Simulation summary

Ga3AlN4 in P-43m, -1% uniaxial strain along [111] by GGA-PBE -> cell parameter a 4.502 Å, ρ 5.319 g/cm³, average nearest-neighbour interatomic distance 1.923 Å, shortest N nearest-neighbour distance 1.897 Å, distance from N to its farthest first-shell neighbor 1.967 Å, mean ε$_{trans}$ 0.170 %
lithium metal in Fm-3m, No. 225 by PET-MAD-S 1.6 (machine-learned potential) -> modulus of rigidity (Hill average) 8.48 GPa, E$_{Hill}$ 21.15 GPa, structural energy difference relative to the R-3m form -4.41 meV per atom, Poisson's ratio (Voigt–Reuss–Hill average) 0.246 [expt.: Li (Im-3m): shear modulus = 4.4 GPa (Voigt-Reuss-Hill average of measured elastic constants); Li (bcc, Im-3m): Young's modulus = 11.7 GPa; Li (phase not stated): Poisson's ratio = 0.359 (83 K)]
ZrSiO4 in Cm by r²SCAN -> cell volume per atom 23.4 Å³ per atom [expt.: ZrSiO4 (I41/amd): volume = 10.99 Å³/atom (diffraction)]
silver(I) bromide in Fm-3m, No. 225, with the lattice vectors of AgCl by GGA-PBE -> theoretical band gap 0.65 eV [expt.: unstrained AgBr (Fm-3m): band gap = 2.5 eV (powder, UV-vis diffuse reflectance)]
BiGe$_{2}$SbSe$_{4}$Te in Cm, No. 8, (100) in-plane biaxial strain of -3.6% by GGA-PBE -> cell parameter a 13.57 Å, lattice parameter b 5.642 Å, length of lattice vector c 9.062 Å, ρ 5.989 g/cm³, average nearest-neighbour interatomic distance 2.670 Å, shortest Ge nearest-neighbour distance 2.551 Å
O$_{6}$RbTe$_{2}$ in Fd-3m, No. 227 by r²SCAN -> density of states within about 0.4 eV of the Fermi energy 0.058 states/eV per atom
potassium iron trifluoride in Pm-3m, No. 221 by LDA (remark: not the ground state) -> cell volume per atom 12.9 Å³ per atom [expt.: volume = 13.98 Å³/atom (diffraction)]
Hf$_{5}$N$_{8}$Si in F-43m, No. 216 by PBE0@PBE -> theoretical band gap 2.86 eV
CP$_{2}$Pb$_{2}$Sc$_{2}$ in P-6m2, No. 187 by GGA-PBE -> formation enthalpy -0.15 eV per atom
Hg$_{3}$S$_{2}$Se in P-3m1, No. 164 by GGA-PBE -> ρ 9.119 g/cm³, average nearest-neighbour interatomic distance 2.813 Å, cell parameter a 3.991 Å, length of lattice vector c 9.832 Å, average distance from the Hg site to its 6 nearest neighbors 2.828 Å
O$_{6}$Sr$_{2}$TiZr in P4/mmm, No. 123, pressurized to 15 GPa by GGA-PBE -> relative change in volume ΔV/V$_{0}$ -7.593 %
SiO2 in P6422, -2.4% biaxial strain in the (11-20) plane by GGA-PBEsol -> m$_{e}$* 0.53 m₀ [expt.: SiO2 (amorphous): electron mass = 0.5 m_e (film, tunnelling effective mass, thermally grown thin oxide, Fowler-Nordheim tunnelling)]